First-principles data

HISS predicts that neutral copper in an interstitial position in NbVI6 [P-31m] (24-atom supercell) has a maximum site-projected spin moment of 2.715 μ_B.
DFT (PBEsol) predicts that Fe2W [P63/mmc] (remark: doubtful) has a maximum site-projected spin moment of 1.010 μ_B.
DFT (PBEsol) gives double perovskite La2ZnIrO6(0 1 0) (t_film = 5.7 Å) a maximum site-projected spin moment of 0.446 μ_B.
HSE06 hybrid DFT predicts that the (110) surface of NbFe2In [Fm-3m] (4.3 Å film) has a maximum site-projected spin moment of 3.256 μ_B.
PBEsol+U gives NiTaO4 [I41md] a maximum site-projected spin moment of 1.123 μ_B.
r²SCAN+D3(BJ) gives a neutral H interstitial in RbVOBr4 [C2] (28-atom cell) (remark: doubtful: differences from other cells or methods may come from unequal k-meshes, smearings or other settings) a maximum site-projected spin moment of 0.834 μ_B.
Measurements on CrN (Fm-3m) find an ordered moment of 2.4 μB (for Cr, in the orthorhombic phase below the Néel point, by neutron diffraction). HSE06 hybrid DFT predicts that rock salt chromium mononitride [Fm-3m] (remark: not the ground state) has a maximum site-projected spin moment of 2.818 μ_B.
r2SCAN meta-GGA gives a (11-20)-oriented surface of RbRuF6 (rubidium hexafluororuthenate(V)) [R-3m] (t_film = 11.7 Å) a maximum site-projected spin moment of 1.836 μ_B.